Calculated properties

YNbSi4 in No. 38 / PET-OMAD-S (machine-learned potential) / shear modulus (Hill average): 80.68 GPa / Young's modulus (Hill average): 197.1 GPa
Mo2Cr in I4/mmm / r2SCAN / density of states within about 0.2 eV of the Fermi level: 0.641 states/eV per atom / mean Fermi velocity: 6.051 10⁵ m/s
Mn5Si3-type pentatantalum trisilicide, N_i^0 center, Ta-rich case, periodic cell with 32 atoms / r2SCAN / formation energy: -3.58 eV
WGeSi in No. 12, (100) slab, 12.0 Å thick film / r2SCAN / work function: 4.61 eV
InAlAsSb in No. 25, Va_Al^0 center, supercell size: 32 atoms, reference: pure elements / PBE / formation energy: 2.70 eV
Pt6NiPdSi8 in No. 8 / PET-OMat-S (machine-learned potential) / bulk modulus: 168 GPa
lanthanum monosulfide in No. 71 / SevenNet-l3i5 (machine-learned potential) / volume: 25.4 Å³ per atom [experiment: LaS (Fm-3m): volume = 25.08 Å³/atom (diffraction)]
zinc-blende InP in F-43m, (110) surface, 4.2 Å film / HSE06@PBE / ionization potential: 5.80 eV [experiment: ionisation energy = 5.85 eV ((110) face, photoemission)]
RbKBa3Sr3 in No. 6 / r²SCAN+D4 (remark: doubtful: it includes the strain energy of another functional's geometry) / energy of mixing from RbKBa6 and RbKSr6 in the P-6m2 structure: -0.998 meV/atom
MoIr3 in No. 221, (111) slab, 11.1 Å thick film / LDA (VWN) / density of states within about 0.2 eV of the Fermi level: 0.689 states/eV per atom
Zr2CN in No. 12, (010) slab, 6.6 Å thick film / PBE / density of states within about 0.2 eV of the Fermi level: 0.536 states/eV per atom
kesterite-type CZTS, Ga_Zn center, 1 of 4 replaced / PBEsol (remark: doubtful) / mean distance from the doped site to its 4 nearest neighbours: 2.317 Å
Zr4CN3 in No. 221 / r2SCAN (remark: doubtful: it includes the strain energy of another functional's geometry) / formation energy: -1.79 eV per atom
KCaCO3F in P-6m2, (11-20) surface, 7.7 Å film / LDA (remark: doubtful: it includes the strain energy of another functional's geometry) / surface energy: 0.65 J/m²
TiWRh2 in No. 123, (110) slab, 9.8 Å thick film / PBE / calculated band gap: 0.00 eV
GST in No. 8, (010) slab, 9.0 Å thick film / PBEsol / work function: 4.69 eV [experiment: Ge2Sb2Te5 (metastable rock salt, Fm-3m): work function = 5.1 eV (film, (111) face, laser photoemission)]
Ti2CN in R-3m, neutral C vacancy, 28-atom cell / LDA / density of states within about 0.4 eV of the Fermi level: 0.316 states/eV per atom
ordered In0.5Al0.5N in No. 156, Zn_Al center (site 2 of 2), 1 of 8 replaced / PBEsol / substitution energy: 3.69 eV
strontium digallide in No. 191, K_Sr center, 1 of 8 replaced / vdW-DF2 (remark: doubtful: it includes the strain energy of another functional's geometry) / substitution energy: 1.00 eV
ZrTiInN in No. 187, (11-20) slab, 8.0 Å thick film / r2SCAN / density of states within about 0.2 eV of the Fermi level: 0.563 states/eV per atom
ordered WS1.5Se0.5 in No. 8, nanosheet, thickness 1 layer / r²SCAN+rVV10 (remark: doubtful) / electron affinity: 4.00 eV
MoWPt3Au3 in No. 107 / revPBE / calculated band gap: 0.00 eV
NiPt3Si4 in I4mm, neutral Si vacancy (next to 1 Ni and 5 Pt), 32-atom cell / PBE / density of states within about 0.4 eV of the Fermi level: 0.204 states/eV per atom
TiO2-II in Pbcn / r2SCAN / lattice constant a: 4.550 Å / lattice constant b: 5.515 Å / lattice constant c: 4.909 Å [experiment: a = 4.531, b = 5.501, c = 4.906 Å (powder, on the paper's own axes)]
B1 cadmium oxide / SCAN / density of states within about 0.4 eV of the Fermi level: 0.255 states/eV per atom
WSSe, sheet / r2SCAN / calculated band gap: 1.96 eV
pyrite-type copper disulfide / LDA / density of states within about 0.4 eV of the Fermi level: 0.494 states/eV per atom
Mg4ZrN4 in No. 215, Cu_Mg center (site 2 of 2), 1 of 16 replaced / B3LYP / calculated widest gap near the Fermi level: 3.427 eV / calculated gap between filled and empty levels: 0.000 eV
orthorhombic tridymite (silica) in No. 20, (110) slab, 13.2 Å thick film / LDA / ionization potential: 6.42 eV [experiment: SiO2 (amorphous): ionisation energy = 9.4 eV]
monoclinic GaAlO3 in C2/m, neutral Al vacancy, 30-atom cell / LDA / net spin moment of the cell: 3.001 μB / largest spin moment on one atom: 0.391 μB
GeSb2S2Te2 in R3m, neutral Sb vacancy (site 1 of 2), 28-atom cell, from the pure elements / rev-vdW-DF2 / formation energy: 0.79 eV
Sr3P4 in No. 9, Si_P center (8-fold site), 1 of 16 replaced / PBE / net spin moment of the cell: 1 μB / largest spin moment on one atom: 0.360 μB